First-principles data

1. NiCu6 [R-3m]: r2SCAN formation energy per atom 0.05 eV atom⁻¹
2. rhombohedral Se [R-3], at 3 GPa: vdW-DF3-opt2 mean atomic volume 23.1 Å³/atom [expt.: Se (R-3) at ambient pressure: volume 27.51 Å³/atom (diffraction)]
3. K2TaNbO6 [Imm2]: mBEEF electron band mass 0.50 m_0
4. Th2NAsO [Cm]: r2SCAN reciprocal of the direction-averaged inverse hole effective mass 0.809 m_0, energy per atom referenced to the P3m1 atomic arrangement 0.909 meV atom⁻¹
5. ordered Cs0.5K0.5SnAs [P3m1, No. 156]: PET-OMat-S+D3(BJ) (machine-learned potential) formation energy per atom -0.40 eV atom⁻¹
6. Kr [Im-3m, No. 229]: HSEsol calculated E_g^dir 8.616 eV [expt.: Kr (solid, Fm-3m): band gap 11.6 eV (single crystal)]
7. Mg-Sc-Ir compound MgSc2Ir [P4/mmm, No. 123], -0.5% isotropic strain within the (110) plane: PBEsol mean atomic volume 19.8 Å³/atom
8. MnWC2 [P63/mmc]: r2SCAN calculated energy gap 0.00 eV
9. Ir-Ru compound IrRu8 [I4/mmm, No. 139], at the lattice parameters of IrCu8: PBEsol DOS within ~0.2 eV of E_F 0.840 states/eV per atom
10. Ca-Zn compound Ca3Zn [Cmcm, No. 63]: r2SCAN formation energy per atom -0.12 eV atom⁻¹
11. V-Zn-Cd-Al compound VZnCd2Al3 [C2/m, No. 12]: SevenNet-l3i5 (machine-learned potential) formation energy per atom -0.02 eV atom⁻¹
12. copper aluminum fluoride (CuAlF6) [P3, No. 143]: PBEsol DOS within ~0.4 eV of E_F 0.210 states/eV per atom, spin polarization P close to the Fermi level -8.77 %, largest single-site spin moment (m_max) 1.101 μB
13. ordered Mg0.5Zn0.5O [I-42d, No. 122], -0.75% isotropic strain within the (001) plane: MACE-MPA-0 (machine-learned potential) strain-induced change in total energy 0.483 meV atom⁻¹, average in-plane stress (tensile positive) -0.842 GPa
14. P4N6O [Pnnm, No. 58]: r2SCAN+D4 formation energy per atom -0.70 eV atom⁻¹
15. Ag6AlSn3 [Cm]: r2SCAN (remark: doubtful) DOS within ~0.2 eV of E_F 0.278 states/eV per atom
16. W-Rh-Ni compound WRhNi2 [I4/mmm, No. 139], -1% isotropic strain within the (100) plane: r2SCAN mean atomic volume 12.4 Å³/atom
17. titanium gallium carbide (Ti2GaC) [R3m, No. 160]: HSE06 DOS within ~0.2 eV of E_F 0.224 states/eV per atom, mean Fermi speed 5.951 10⁵ m/s
18. Ag7Cu [Cmmm]: PET-MAD-S 1.6 (machine-learned potential) shear modulus (VRH average) 28.69 GPa, Young's modulus (Voigt–Reuss–Hill average) 77.78 GPa, Poisson's ratio from the Hill-averaged bulk and shear moduli 0.355, longitudinal wave velocity of the polycrystalline aggregate 3.547 km/s, transverse sound velocity v_t of the polycrystalline aggregate 1.680 km/s, Debye characteristic temperature from elastic data 220.1 K
19. Y-Lu-Sn compound YLuSn [P4/nmm, No. 129]: PBEsol formation energy per atom -0.64 eV atom⁻¹
20. Hg2SiTe4 [I-42m, No. 121]: SG4 lowest zone-center optical phonon frequency (negative if imaginary) 34.67 cm^-1
21. Fe-Co-Ni compound FeCo3Ni3 [P63/m, No. 176], -2.4% isotropic strain within the (0001) plane: r2SCAN mean atomic volume 10.3 Å³/atom
22. cobalt palladium germanide (Co3Pd2Ge3) [P3m1, No. 156]: HSE03 calculated energy gap 0.00 eV
23. Pd3S [Cmcm], +2% biaxial strain in the (010) plane: r2SCAN+D3(BJ) mean atomic volume 15.7 Å³/atom
24. ordered Mg0.8Hg0.2Te [R-3m, No. 166], at 2 GPa: HSE06 calculated energy gap 0.00 eV